Cu2CdCl4 (P-42m) / LDA / ΔEf -0.82 eV per atom
SrVF6 (R-3m, #166), constrained to the BaVF6 lattice / AM05+SOC / net magnetization 0.12 μ_B/atom
Mg2LiAg (Fm-3m, #225) / r²SCAN / density 3.704 g/cc / mean distance to the closest neighbouring atom 2.876 angstrom / lattice parameter a 6.642 angstrom / mean distance between the lithium site and the 8 closest atoms 2.876 angstrom
SrPbV2O8 (P-3, #147) / r²SCAN / cell volume per atom 15.7 Å3/atom
corundum-type diindium trioxide (R-3c, #167), biaxial ε∥ = -1.5%, (11-20) plane / GGA-PBEsol (remark: without LO-TO splitting) / maximum zone-center phonon frequency (no LO-TO splitting) 603 1/cm [experiment: unstrained In2O3 (R-3c): highest zone-centre phonon = 590.3 cm⁻¹ (powder, room-temperature Raman scattering)]
TaNb3S8 (C2/m, #12) / vdW-DF3-opt2 / mean density of states in a window of roughly ±0.4 eV centred on EF 0.501 states/eV per atom
Pt2Si (I4/mmm) / AM05 (remark: without LO-TO splitting) / maximum zone-center phonon frequency (no LO-TO splitting) 349 1/cm
ZrTi2CuIn2 (I4/mmm, #139) / PET-OMat-S (machine-learned potential) / cell volume per atom 18.6 Å3/atom